We ran SOGGA on Hf3Ca2O8 (#12) and found that its mean electronic relative permittivity is 3.865 and its long-wavelength refractive index (mean over directions) is 1.966.
We ran r²SCAN on Li2KSbSe4 (#121) and found that its mean electronic relative permittivity is 4.855 and its long-wavelength refractive index (mean over directions) is 2.204.
When HgAgCuI4 (#82) is calculated with r2SCAN+D3(BJ) (remark: doubtful), the mean electronic relative permittivity is 5.826 and the long-wavelength refractive index (mean over directions) is 2.414.
We ran LDA on BeTe (#216) and found that its mean electronic relative permittivity is 7.581, its long-wavelength refractive index (mean over directions) is 2.753 and its birefringence (extraordinary less ordinary index) is 0.000. When it is measured, the electronic permittivity is 6.9 and the refractive index is 2.65 (at 589 nm).
We ran PBEsol on Ta2SrBa3S9 (#164) (remark: doubtful) and found that its mean electronic relative permittivity is 8.769 and its long-wavelength refractive index (mean over directions) is 2.961.
When Sb2Te5 (#43) is calculated with r²SCAN (remark: doubtful), the mean electronic relative permittivity is 8.609 and the long-wavelength refractive index (mean over directions) is 2.934.
We ran PBEsol on BeCdZn2Se4 (R3m) (on the lattice of BeCdZn2S4) and found that its mean electronic relative permittivity is 7.198, its long-wavelength refractive index (mean over directions) is 2.683 and its birefringence (extraordinary less ordinary index) is 0.061.
We ran SG4 on Cs2SeF2Cl4 (#139) (+2.25% strain along the [110] axis, no transverse cell relaxation) and found that its mean electronic relative permittivity is 2.896 and its long-wavelength refractive index (mean over directions) is 1.702.